Simulation summary

We ran r2SCAN on Ca2Rh2Sn (C2/c) and found that its Ca 3d PDOS at EF (states/eV/Ca atom) is 0.15, its Rh 4d PDOS at EF (states/eV/Rh atom) is 0.48, its Sn 5s PDOS at EF (states/eV/Sn atom) is 0.044 and its Sn 5p PDOS at EF (states/eV/Sn atom) is 0.48.

We ran r2SCAN on Mg3In8 (C2/m) and found that its In 5s PDOS at EF (states/eV/In atom) is 0.14 and its In 5p PDOS at EF (states/eV/In atom) is 0.32.

When Na3NiRh3S8 (R-3m) is calculated with r2SCAN, the energy separation ΔE to the next valence band is 0.02 eV.

When LiBi2RuO6 (P21/c) is calculated with r2SCAN, the O 2p orbital occupancy per atom is 4.9 and the occupied O 2p band centre relative to the VBM is -3.49 eV.

We ran r2SCAN+rVV10 on MnTe2 (P-3m1) and found that its bulk elastic modulus is 36 GPa. Experiment gives MnTe2 (Pa-3) a bulk modulus of 34.6 GPa (high-pressure neutron powder diffraction).

We ran r2SCAN+rVV10 on ordered Ba0.75Sr0.25Po (Cmmm) and found that its energy above the convex hull is 8 meV/atom, its cohesion energy is 4.13 eV per atom, its calculated density is 6.28 g/cm³ and its formation energy per atom including spin-orbit coupling is -1.729 eV per atom.

We ran r2SCAN on α-Ba2ZrF8 and found that its energy separation ΔE to the next valence band is 0.00 eV.

When YRu2As2 (I4/mmm) is calculated with r2SCAN (remark: metallic, and in good metals electrons carry most of the heat), the B/G is 2.11, the longitudinal acoustic velocity is 5.35 km s⁻¹, the vt is 2.88 km s⁻¹, the Debye sound velocity vD is 3.22 km s⁻¹, the characteristic Debye temperature Θ is 370 K and the lower limit of lattice thermal conductivity is 0.92 W/mK.

When La2Zn3Si6 (Cmcm) is calculated with r2SCAN, the volume per atom is 19.3 Å³ per atom.

When C11H13Br2N3Ni (P-1) is calculated with r2SCAN+rVV10, the Bader partial charge averaged over N sites is -1.01 e, the Bader partial charge averaged over H sites is 0.07 e, the Bader partial charge averaged over Ni sites is 1.06 e, the Bader partial charge averaged over C sites is 0.20 e and the Bader partial charge averaged over Br sites is -0.61 e.

We ran r2SCAN on VAl13 (C2/m) and found that its Re(ε) at 633 nm is -28 and its imaginary permittivity ε″ at 633 nm is 49.

We ran r2SCAN on LaVON (P4/nmm) and found that its reflectivity (450 nm) is 30 %, its reflectivity (550 nm) is 37 %, its reflectivity (633 nm) is 48 % and its reflectivity (650 nm) is 49 %.

We ran r2SCAN on SrAgAuSn2 (I-4m2) and found that its volume per atom is 25.5 Å³ per atom.

We ran r2SCAN on NaTl2YF6 (C2/m) and found that its b-axis hole effective mass is 2.1 m_e, its effective hole mass 13° away from the [10−1] direction is 2.3 m_e and its effective hole mass 22° away from the [101] direction is 2.8 m_e.

When Ca5In4Sb5 (P4nc) is calculated with r2SCAN+rVV10, the In 5s orbital occupancy per atom is 1.2, the centre of gravity of the occupied In 5s states with respect to the Fermi energy is -5.80 eV, the In 5p orbital occupancy per atom is 2.3, the Sb 5s orbital occupancy per atom is 1.7, the centre of gravity of the occupied Sb 5s states with respect to the Fermi energy is -8.85 eV and the Sb 5p orbital occupancy per atom is 4.2.

When Ta2RhPt6 (C2/m) is calculated with r2SCAN, the free-carrier plasma energy without interband screening is 3.31 eV, the lowest principal unscreened plasma frequency is 2.94 eV, the total solar absorptance of an opaque surface is 39 %, the luminous transmittance T_lum for a 10 nm thin film is 17 %, the width of the photon-energy range with hyperbolic dispersion is 0.00 eV and the avg. Im ε_inter for λ from 800 to 2500 nm is 50.